First-principles data

formula  symmetry  case  theory  remark  result  measured
Hf3Ge2  P4/mbm  Li substituting for Hf (4-fold site), 1 in 18  DFT-HSE06  -  D(E) averaged from about 0.4 eV below to about 0.4 eV above E_F 0.410 states/eV per atom  -
rhombohedral TiNbMo₄Ru₂  R-3m, no. 166  (11-20) face, slab thickness = 8.8 Å  HISS  -  theoretical E_gap 0.0 eV  -
tetragonal RbNa₂SbO₄  I-42m, no. 121  (1 0 0) face, slab thickness = 8.9 Å  DFT-r2SCAN  -  ionization potential 6.5 eV  -
hexagonal Ti₃Co₂Cu₃  P-62m, no. 189  -  TASK  -  D(E) averaged from about 0.4 eV below to about 0.4 eV above E_F 0.566 states/eV per atom  -
tetragonal Ir₃Si  I4/mcm, no. 140  Ru incorporated on the Si sublattice (Ru_Si), 1 in every 8 substituted  DFT-r2SCAN  -  D(E) averaged from about 0.4 eV below to about 0.4 eV above E_F 0.580 states/eV per atom; degree of spin polarisation around E_F -2.62 %; M_tot per cell 1.027 μ_B; largest local spin magnetic moment μ_spin 0.673 μ_B  -
In2AlGaSe4  P1  -  PET-OMat-S (machine-learned potential)  -  Hill shear modulus 7.61 GPa; Young's modulus (Voigt–Reuss–Hill average) 18.47 GPa; frequency of the highest optical mode at Γ in the computed cell 366.6 cm⁻¹; mixing energy relative to InAlSe₂ and InGaSe₂ in the P-1 structure 0.918 meV per atom; VRH Poisson's ratio 0.214; polycrystalline P-wave velocity 2.146 km s⁻¹  -
trigonal La₃FeAl₃Si₂  P31m, no. 157  Ge incorporated on the Si sublattice (Ge_Si), 1 in every 6 substituted  DFT-r2SCAN  -  D(E) averaged from about 0.4 eV below to about 0.4 eV above E_F 0.508 states/eV per atom  -
orthorhombic Ni₃Cu  Pmm2, no. 25  Pt incorporated on the Ni sublattice (Pt_Ni) (site 1 of 3), 1 in every 24 substituted  DFT-r2SCAN  -  substitution energy -0.4 eV  -
Pt3Cu17AuZn3  C2  -  DFT-r2SCAN  -  a-axis lattice constant 9.998 Å; cell parameter along the b axis 8.962 Å; c 6.769 Å  -
hexagonal ScSe  P6₃/mmc, no. 194  -  mBEEF  -  D(E) averaged from about 0.4 eV below to about 0.4 eV above E_F 0.501 states/eV per atom  -
rhombohedral KMnF₆  R-3m, no. 166  -  DFT-PBEsol  -  total magnetic moment per atom 0.2 μ_B/atom  -
rhombohedral CsLiTlBi  R3m, no. 160  (11-20) face, slab thickness = 9.8 Å  PET-MAD-S 1.6 (machine-learned potential)  -  γ_surf 0.3 J m-2  -
monoclinic ZrNbTe₄  C2/m, no. 12  freestanding sheet, 1-layer-thick film  DFT (LDA)  -  D(E) averaged from about 0.2 eV below to about 0.2 eV above E_F 0.607 states/eV per atom  -
tetragonal BaMnRhP₂  I-4m2, no. 119  -  MACE-MPA-0 (machine-learned potential)  -  volume 20 Å^3/atom  -
Ga2Al3As5  Cm  neutral As vacancy (site 1 of 5), 30-atom cell  TM  doubtful  M_tot per cell 0.323 μ_B; largest local spin magnetic moment μ_spin 0.046 μ_B  -
trigonal IrGe₄  P3₁21, no. 152  Y incorporated on the Ir sublattice (Y_Ir), 1 in every 6 substituted  DFT-HSE06  -  substitution energy 2.3 eV  -
rhombohedral Al  R-3m, no. 166  (0001) face, slab thickness = 14.0 Å  DFT-PBEsol  -  theoretical E_gap 0.0 eV  bulk Al (Fm-3m): band gap 0 eV (a metal, no gap)
monoclinic Sr₄RhPt  C2/c, no. 15  (0 0 1) face, slab thickness = 8.3 Å  DFT-r2SCAN  -  E_vac − E_F 2.7 eV  -
tetragonal Sc₅Pd₂Au  I4/mcm, no. 140  neutral Sc-on-Au antisite defect (Sc_Au), simulation box of 32 atoms  r2SCAN+SOC  -  D(E) averaged from about 0.4 eV below to about 0.4 eV above E_F 1.002 states/eV per atom  -
tetragonal ordered In₀.₂₅Ga₀.₇₅  I4/mmm, no. 139  (1 0 0) face, slab thickness = 6.1 Å  DFT-r2SCAN  -  E_vac − E_F 4.3 eV  -
hexagonal NaSrBi  P-62m, no. 189  -  DFT-r2SCAN  -  theoretical min. direct gap 0.796 eV  -
Ga2InB3AsSb5  Pmm2  -  PET-OMAD-S (machine-learned potential)  -  polycrystalline P-wave velocity 4.421 km s⁻¹; polycrystalline transverse sound velocity 2.434 km s⁻¹; Debye temperature Θ_D from the average sound velocity 285.5 K  -
tetragonal Nb₃In  P4/mmm, no. 123  -  DFT-r2SCAN  -  volume 19 Å^3/atom  Nb3In (Pm-3n): volume 18.64 Å³/atom (diffraction)
cubic ScCoPdAl  F-43m, no. 216  (1 1 0) face, slab thickness = 6.5 Å  DFT-r2SCAN  doubtful: it includes the strain energy of another functional's geometry  γ_surf 1.7 J m-2  -